C10H12As2O4 (P-1, No. 2)
functional: DSH
theoretical smallest direct gap: 6.704 eV

In5GaP4Sb2 (Pmm2, No. 25), (010) plane strained biaxially by +0.8%
functional: BEEF-vdW
energy relative to the unstrained cell: 0.917 meV/atom
mean in-plane stress, positive in tension: 0.705 GPa

TiIn2AlO6 (R3, No. 146), (0001) plane strained biaxially by -2%
functional: r2SCAN
lattice constant a: 5.149 Å
lattice constant c: 14.03 Å
density: 6.193 g/cm³
mean distance to the nearest neighbour: 1.960 Å
shortest distance from In to its first shell of neighbours: 2.100 Å
longest distance from In to its first shell of neighbours: 2.295 Å

CoIr2Si4 (C2/m)
functional: SevenNet-l3i5 (machine-learned potential)
volume: 14.0 Å³/atom

Hf6GeSi (Pm-3, No. 200)
functional: PET-OMAD-S (machine-learned potential)
lowest optical phonon at the zone centre (negative if imaginary): 67.67 cm⁻¹

VRuFePt (Pmmm)
functional: r2SCAN
remark: doubtful
density of states within about 0.2 eV of the Fermi level: 0.690 states/eV per atom
mean Fermi velocity: 3.880 10⁵ m/s
spin polarisation near the Fermi level: -51.43 %
largest spin moment on one atom: 3.093 μB

In3GeBi (P2_1/m, No. 11)
functional: MACE-MPA-0 (machine-learned potential)
remark: without LO-TO splitting
highest zone-center phonon frequency: 134 cm-1

Sc8Sn4TeSe3 (R-3m, No. 166)
functional: PET-OMat-S (machine-learned potential)
remark: without LO-TO splitting
highest zone-center phonon frequency: 244 cm-1

Au2CoSn (Fm-3m)
functional: optB88-vdW+SOC
remark: not the ground state; doubtful: it includes the strain energy of another functional's geometry
energy relative to the P4/mmm structure: 35.08 meV/atom

Fe3Pt (P2/m, No. 10)
functional: PBEsol
net magnetic moment: 2.11 μB/atom
experimental value: Fe0.75Pt0.25 (Pm-3m): saturation moment per atom 2.15 μB

Mg3S2Se (P63mc)
functional: LDA
remark: doubtful: it includes the strain energy of another functional's geometry
formation energy: -1.42 eV/atom

InB3N2As2 (P-6m2, No. 187)
functional: rev-vdW-DF2
density: 3.844 g/cm³
mean distance to the nearest neighbour: 2.146 Å
lattice constant a: 3.709 Å
lattice constant c: 11.79 Å
mean distance from the In site to its 5 nearest neighbours: 2.328 Å

Sc2Te2Se (Immm)
functional: MS-PBEl
theoretical band gap: 0.00 eV

Sc2TiC2 (C2/m, No. 12)
functional: PET-OMat-S (machine-learned potential)
remark: without LO-TO splitting
highest zone-center phonon frequency: 637 cm-1

Pb2SnO4 (Pnma)
functional: r2SCAN
mean electron effective mass: 0.57 m_e

Mn3Sn (Fm-3m), -4.5% uniaxial strain along [001], other dimensions held
functional: HSE06
remark: not the ground state
net magnetic moment: 3.05 μB/atom

ZrSc2Pt3Cd3 (Amm2, No. 38)
functional: r2SCAN
density: 10.59 g/cm³
mean distance to the nearest neighbour: 2.781 Å
lattice constant a: 3.535 Å
lattice constant b: 12.98 Å
lattice constant c: 7.543 Å
mean distance from the Cd site to its 4 nearest neighbours: 2.735 Å

BaPtCdGa2 (I-4m2, No. 119), uniaxial strain ∥ [110]: -2.25%
functional: r2SCAN
lattice constant a: 4.567 Å
density: 8.438 g/cm³
mean distance to the nearest neighbour: 2.811 Å
shortest distance from Ba to its first shell of neighbours: 3.487 Å
longest distance from Ba to its first shell of neighbours: 3.580 Å
mean transverse strain: 0.960 %

Ag2Sn3SiAs6 (P1)
functional: PBEsol
formation energy: 0.02 eV/atom

ZnCl2, sheet, -0.75% biaxial strain in its plane
functional: PBEsol
mean distance to the nearest neighbour: 2.438 Å
height between the outermost atoms: 2.747 Å
shortest distance from Cl to its first shell of neighbours: 2.438 Å
longest distance from Cl to its first shell of neighbours: 2.438 Å

Ir3RhCo6 (P3m1)
functional: MACE-MPA-0 (machine-learned potential)
remark: without LO-TO splitting
highest zone-center phonon frequency: 254 cm-1

ZrPtSSe3 (Pm, No. 6)
functional: MACE-MPA-0+D3(BJ) (machine-learned potential)
remark: without LO-TO splitting
highest zone-center phonon frequency: 341 cm-1

Mo2IrAg2Pt3 (Pmm2), -2% uniaxial strain along [001]
functional: PBEsol
density of states within about 0.2 eV of the Fermi level: 0.901 states/eV per atom
energy relative to the unstrained cell: 4.988 meV/atom
uniaxial stress, positive in tension: -5.495 GPa

Nb2SeS (Pmm2, No. 25), Pmm2 chemical order, 25% hetero-pairs
functional: r2SCAN
volume: 16.7 Å³/atom

SiC (silicon carbide) (P3m1, No. 156), uniaxial strain ∥ [1-100]: +1%
functional: PBEsol
onset of strong absorption (10 per μm): 4.484 eV
reflectance at 589 nm: 23.06 %
refractive index at 589 nm: 2.848
extinction coefficient at 589 nm: 0.000
refractive index at 193 nm: 4.059
extinction coefficient at 193 nm: 2.159
experimental value: unstrained SiC (moissanite): refractive index 2.65 (single crystal, synthetic gemstone)

NbFe2B4 (Immm, No. 71)
functional: PBEsol
density: 7.015 g/cm³
mean distance to the nearest neighbour: 1.935 Å
lattice constant a: 2.990 Å
lattice constant b: 3.131 Å
lattice constant c: 12.54 Å
mean distance from the Nb site to its 12 nearest neighbours: 2.394 Å

scrutinyite (lead dioxide), [001] axis strained by +1.6%, remaining dimensions unchanged
functional: r2SCAN
energy relative to the unstrained cell: 1.821 meV/atom
uniaxial stress, positive in tension: 3.090 GPa

NbNi2Al8 (Immm), +4.5% biaxial strain in the (100) plane
functional: HSE06
density of states within about 0.4 eV of the Fermi level: 0.231 states/eV per atom
energy relative to the unstrained cell: 34.03 meV/atom
mean in-plane stress, positive in tension: 7.666 GPa

MgCd4STe4 (I-4m2), on the lattice of MgHg4STe4
functional: vdW-DF-C09
theoretical smallest direct gap: 0.934 eV

Ta2GaSe2 (R-3m, No. 166), (0001) plane strained biaxially by +1.5%, remaining dimensions unchanged
functional: rev-vdW-DF2
density of states within about 0.2 eV of the Fermi level: 0.467 states/eV per atom
energy relative to the unstrained cell: 5.225 meV/atom
mean in-plane stress, positive in tension: 2.788 GPa

AuCuO (P2_1/m, No. 11), (100) plane strained biaxially by -0.5%
functional: HSE06
theoretical smallest direct gap: 1.482 eV

zincblende magnesium telluride, at 3 GPa
functional: HSE06
mean electron effective mass: 0.36 m_e